With HSE06@PBE, we obtain for a neutral vacant Se site (next to 1 Bi and 2 Sb) in a sheet of BiSbSe2Te (supercell of 20 atoms) an electron affinity of 4.37 eV.

With PBE+D3(BJ), we obtain for trigonal TeSe3 (P3121, #152) a formation energy of 0.01 eV/atom.

Calculations on a (110)-oriented surface of Nb (film thickness 18.7 Å) with PBE yield a work function of 4.52 eV. As measured, it has a work function of 4.96 eV (single crystal, (110) face, Kelvin probe force spectroscopy).

With LDA, we obtain for Cu substituting for Zn (site 2 of 5) in MgZn5S3Te3 (Pm) (1 in 10) (remark: doubtful: it includes the strain energy of another functional's geometry) a substitution energy of 1.04 eV.

With PBE, we obtain for a sheet of HfZrSeS3O2 a formation energy of -1.48 eV/atom.

Calculations on substitutional As on the S site in rhombohedral Cr2S3 (1 out of 18) with r2SCAN yield a substitution energy of 2.02 eV.

With PET-OMat-S (machine-learned potential), we obtain for monoclinic Ni2AuAg (C2/m, #12) a shear modulus (Hill average) of 48.63 GPa, a Young's modulus (Hill average) of 131.2 GPa, a Poisson's ratio (Hill average) of 0.349, a longitudinal speed of sound in a polycrystal of 4.147 km/s, a transverse speed of sound in a polycrystal of 1.998 km/s and an elastic Debye temperature of 274.9 K.

Calculations on a (11-20)-oriented surface of trigonal Mg2Sb3 (P-3m1, #164) (film thickness 9.6 Å) with PBE+D3(BJ) (remark: doubtful) yield a density of states within about 0.2 eV of the Fermi level of 0.123 states/eV per atom.